First-principles data

Formula  Space group  Case  Theory  Remark  Result  experimental value
Y3NiTe  P21/m  -  r²SCAN  -  density 5.750 g/cm³; mean distance to the nearest neighbour 2.875 Å; lattice constant a 8.056 Å; lattice constant b 3.963 Å; lattice constant c 8.498 Å; β of the conventional cell 105.4 °  -
tetragonal CuHfGe2 (101) surface  P4/nmm, no. 129  t_film = 6.9 Å  rev-vdW-DF2  doubtful: it includes the strain energy of another functional's geometry  surface energy 1.73 J/m²  -
tetragonal GaCu2AsSe4 (100) surface  I-42m, no. 121  t_film = 8.5 Å  PBEsol  -  surface energy 0.54 J/m²  -
tetragonal Cu3SmBa2O6 (101) surface  P4/mmm, no. 123  t_film = 3.7 Å  PBEsol  -  net moment 0.35 μB per atom  -
tetragonal CuRh4Zr5 (110) surface  P4/mmm, no. 123  t_film = 4.6 Å  r²SCAN  -  work function 3.80 eV  -
orthorhombic RuPuB4  Cmmm, no. 65  W(Pu), 1 of 4 replaced  PBEsol  not the ground state  density of states within about 0.4 eV of the Fermi level 0.747 states/eV per atom; spin polarisation near the Fermi level 57.96 %; net spin moment of the cell 12.8 μB; largest spin moment on one atom 4.034 μB  -
tetragonal NiCoY2B2N2  P-4m2, no. 115  neutral Co(Ni), pure-element reservoirs, 32-atom supercell  LDA  doubtful: it includes the strain energy of another functional's geometry  defect formation energy -0.04 eV  -
orthorhombic Al2InSc2N5  Imm2, no. 44  neutral Sc(Al) (site 1 of 2), 50-atom host supercell  r2SCAN+D3(BJ)  -  computed widest gap near the Fermi level 1.694 eV; computed gap between filled and empty levels 1.694 eV  -
orthorhombic AlYC (110) surface  Cmcm, no. 63  t_film = 16.2 Å  HSE06  -  computed band gap 0.00 eV  -
cubic InPtMg (110) surface  F-43m, no. 216  t_film = 8.9 Å  HSE06  -  work function 4.01 eV  -
tetragonal RhNb4Ti4  I4/mmm, no. 139  neutral Va(Ti), 27-atom host supercell  r²SCAN  -  density of states within about 0.4 eV of the Fermi level 1.232 states/eV per atom  -
hexagonal Pt6CaB2 (10-11) surface  P6/mmm, no. 191  t_film = 7.2 Å  r²SCAN  -  surface energy 1.79 J/m²  -
trigonal Ga2Ir2LaSr (11-20) surface  P-3m1, no. 164  t_film = 4.3 Å  HSEsol  -  work function 2.98 eV  -
monoclinic Ga2Ru3Mn  P2/m, no. 10  -  AM05  -  density of states within about 0.4 eV of the Fermi level 0.735 states/eV per atom; spin polarisation near the Fermi level 19.81 %; largest spin moment on one atom 2.742 μB  -
rhombohedral AlZn2Au4Mg (10-10) surface  R-3m, no. 166  t_film = 6.5 Å  HSE06  doubtful: it includes the strain energy of another functional's geometry  surface energy 1.00 J/m²  -
monoclinic CrLiGe2O6 (001) surface  C2/c, no. 15  t_film = 5.1 Å  HISS  -  ionization potential 8.05 eV  -
rock-salt GdP (001) surface  -  t_film = 11.3 Å  HSE06  -  density of states within about 0.2 eV of the Fermi level 0.032 states/eV per atom; largest spin moment on one atom 6.890 μB  -
L12 Ru3Nb  Pm-3m, no. 221  -  r²SCAN  -  lattice constant a 3.872 Å  -
hexagonal MoNbSi  P-62m, no. 189  -  HISS  -  density of states within about 0.4 eV of the Fermi level 0.282 states/eV per atom  -
tetragonal Co3Fe5  I4/mmm, no. 139  -  r²SCAN  -  net moment 2.38 μB per atom  -
rhombohedral YLaS2  R-3m, no. 166  -  BLYP  -  density of states within about 0.2 eV of the Fermi level 0.527 states/eV per atom; mean Fermi velocity 6.171 10⁵ m/s  -
tetragonal InRu4Hf5 (110) surface  P4/mmm, no. 123  t_film = 4.5 Å  r2SCAN+SOC  -  work function 4.20 eV  -
tetragonal NbYO4 (001) surface  -  t_film = 13.6 Å  HSE06  -  computed band gap 5.40 eV  bulk NbYO4 (C2/c): band gap = 4.1 eV (powder, absorption edge and luminescence excitation)
InAg4Au  -  thin (100)-oriented layer, about 13 Å thick, orientation given in the ordered crystal's axes, with copper in place of the outermost silver  PBEsol  -  mean distance to the nearest neighbour 2.667 Å; height between the outermost atoms 10.12 Å; distance from a replaced site to the nearest atom of the rest of the film 2.534 Å  -